Simulation summary

| Crystal | Symmetry | System | Theory | Remark | Result | measured |
|---|---|---|---|---|---|---|
| ordered Sc0.5In0.5N(001) surface | I4_1/amd | 9.1 Å film | optB86b-vdW | doubtful: it includes the strain energy of another functional's geometry | surface energy 1.23 J/m² | - |
| diamond cubic silicon | Fd-3m | - | hybrid DFT (HSE06) | - | computed band gap 1.21 eV | band gap 1.1 eV (bulk) |
| ordered AlAs0.5Sb0.5(11-20) surface | P3m1 | 8.4 Å film | HSE06@PBE | - | computed smallest direct gap 1.898 eV | - |
| YFeNi2Pt2 | Amm2 | - | DFT-PBEsol | - | density of states within about 0.4 eV of the Fermi level 1.021 states/eV per atom; spin polarisation near the Fermi level -29.21 %; largest spin moment on one atom 2.656 μB | - |
| ordered Hf0.5Ti0.5O2(010) surface | P2_12_12 | 5.1 Å film | DFT-PBEsol | - | surface energy 1.18 J/m² | - |
| Zn2CdS3 | Cmc2_1 | - | SevenNet-0 (machine-learned potential) | - | energy of mixing from CdS and ZnS in the P63mc structure 6.238 meV/atom | - |
| face-centered cubic cobalt(111) surface | - | 12.2 Å film | DFT (LDA) | - | density of states within about 0.2 eV of the Fermi level 1.043 states/eV per atom; spin polarisation near the Fermi level -68.02 %; largest spin moment on one atom 1.730 μB | - |
| HfGeSi2N4O2 | P1 | - | DFT-PBE | - | hole mass (harmonic mean over directions) 1.554 m_e; energy of mixing from GeSiN2O and HfSiN2O in the Cm structure 25.99 meV/atom | - |
| α-cristobalite germania(001) surface | P4_12_12 | 11.0 Å film | DFT (r2SCAN) | - | electron affinity 5.94 eV | - |
| CuAu-type In0.5Ga0.5P | - | - | PET-OMat-S (machine-learned potential) | - | volume 23.6 Å³ per atom | - |
| chalcopyrite AgGaSe2 | I-42d | - | HSE06@PBE | - | computed smallest direct gap 1.302 eV | band gap 1.8 eV |
| ordered Sc0.25Al0.75N | Pm-3m | - | HSE03 | doubtful: it includes the strain energy of another functional's geometry | energy of mixing from ScN and AlN in the Fm-3m structure 181.9 meV/atom | - |
| LiFeN(11-20) surface | P6_3mc | 4.4 Å film | BLYP | doubtful | computed band gap 0.00 eV | - |
| CoAg(11-20) surface | P-6m2 | 5.4 Å film | DFT (LDA) | - | density of states within about 0.2 eV of the Fermi level 1.392 states/eV per atom; spin polarisation near the Fermi level -73.28 %; largest spin moment on one atom 1.823 μB | - |
| ordered Ge0.5Si0.5P(010) surface | Cm | 6.9 Å film | BLYP | doubtful: it includes the strain energy of another functional's geometry | surface energy 0.00 J/m² | - |
| AgBiAsI(11-20) surface | R3m | 10.4 Å film | HSE06+D3(BJ) | doubtful: the cells may differ in a second way, such as a distortion that only some of them made, so their differences needn't come from the stated change | computed band gap 1.29 eV | - |
| ordered GeTe0.5Se0.5(11-20) surface | R3m | 8.1 Å film | DFT-PBE | doubtful: it includes the strain energy of another functional's geometry | surface energy 0.19 J/m² | - |
| chalcopyrite copper indium diselenide(110) surface | - | 8.3 Å film | DFT (LDA) | - | ionization potential 5.30 eV | CuInSe2 (I-42d): ionisation energy 5.65 eV (single crystal, (011) face, photoelectron spectroscopy) |
| PbCdSSe(11-20) surface | R3m | 4.1 Å film | vdW-DF-cx | doubtful: it includes the strain energy of another functional's geometry | surface energy 0.44 J/m² | - |
| Sn4S4SeTe3 | Cm | neutral selenium-on-tin antisite defect (next to 4 S, 1 Se and 1 Te), 24-atom cell, from the pure elements | DFT-PBE | - | defect formation energy 1.65 eV | - |
| WMoS3Te | Pmn2_1 | 2D slab, 2 layers | PBE+D3(BJ) | - | mean distance to the nearest neighbour 2.451 Å; height between the outermost atoms 9.928 Å; mean spacing of the layers 6.416 Å | - |
| HfZr2TiO8 | I-42m | - | r²SCAN+rVV10 | - | volume 10.9 Å³ per atom | - |
| ReSSe | P-1 | sheet, 1 layer | PBE+D3(BJ) | - | electron affinity 3.94 eV | - |
| Hf4Ni4Pb3Si | P-43m | - | DFT-PBEsol | - | density 12.16 g/cm³; mean distance to the nearest neighbour 2.566 Å; lattice constant a 6.022 Å; mean distance from Si to its 4 nearest neighbours 2.479 Å; mean distance from Pb to its 4 nearest neighbours 2.653 Å | - |